Computed values

AgZn2BO4 (space group Pmn2_1), no spin by r2SCANh => volume 10.4 Å³/atom
TlNb6Te3S5 (space group P-6) by r2SCAN+rVV10 => bulk modulus 96 GPa
Pr3SbTe2 (space group Immm) by PBEsol (remark: 4f moments left out) => magnetic moment 0.00 μB/atom
mercury(I) tungstate (space group C2/c), (22-1) face by r²SCAN => surface energy 0.30 J/m2
spinel manganese(II) chromite by Boltzmann equation in r2SCAN+U (remark: without scattering by spins) => ratio of the best direction's lattice thermal conductivity to the worst's at 300 K by the Boltzmann equation in r2SCAN+U 1.00, lattice thermal conductivity in its worst direction at 300 K by the Boltzmann equation in r2SCAN+U 36.01 W/(m K), mean lattice thermal conductivity in r2SCAN+U at 300 K 36.0 W/(m K)
rubidium barium tantalum oxide RbBa2Ta3O10 (space group P4/mmm) by MPB, on r2SCAN with the gap of HSE06 => shortest wavelength at which a waveguide's dispersion is anomalous 598 nm
Ba3In2O5Te (space group P4/mmm) by r²SCAN => electronic permittivity by r2SCAN 5.23
KAlTi3O8 (space group Cm) by HSE06 => calculated least direct gap 4.27 eV
MnPd2 (space group Pnma) by r²SCAN => width of the hyperbolic range of photon energy 0.00 eV, chroma C* 1, lightness L* 81, redness a* 1, yellowness b* -1, least plasma energy over polarisations 3.23 eV
zircon-type hafnium(IV) silicate by Boltzmann equation in the hybrid HSE06 => ratio of the best direction's lattice thermal conductivity to the worst's at 300 K by the Boltzmann equation in HSE06 1.18, lattice thermal conductivity in its worst direction at 300 K by the Boltzmann equation in HSE06 18.85 W/(m K), mean width of the phonons, as a share of their frequency, in HSE06 at 300 K 1.0 %, mean lattice thermal conductivity in HSE06 at 300 K 19.97 W/(m K) [experiment: thermal conductivity = 13.3 W/(m K) (polycrystal, 97.6% dense, 303 K, laser flash and hot disk)]
titanium tin oxide Ti2Sn3O10 (space group P-42_1m) by TASK => calculated excess of the least direct gap over the band gap in TASK 0.00 eV
antifluorite dirubidium telluride (space group Fm-3m) by HSEsol => electronic permittivity 3.20, lowest optical vibration at Γ 73 cm⁻¹, highest vibration at Γ, with the longitudinal shift 112 cm⁻¹
cesium lithium niobium telluride Cs2LiNbTe4 (space group Fddd) by r2SCAN+rVV10 with independent particles and HSE06's gap => spread of the onset of absorption between polarisations 0.52 eV, electronic permittivity by independent particles 5.82, limiting solar efficiency of a film 500 nm thick 23.3 %, absorption coefficient at 589 nm 6.85 per μm
intermetallic Mn2Ga3 (space group P-3m1) by r²SCAN (remark: the magnetic order is undecided) => largest atomic moment 3.40 μB, magnetisation 0.96 T, size of the spin polarisation at Fermi level 29 %, lead of parallel spins over the best other order 0.0 meV per magnetic atom
lanthanum iridium sulfide La5IrS4 (space group I4/m), (110) face by r²SCAN => surface energy 0.82 J/m2
Sr2FeTaO6 (space group P21/c) by r2SCAN+U => volume 12.5 Å³/atom [experiment: volume = 12.57 Å³/atom (diffraction)]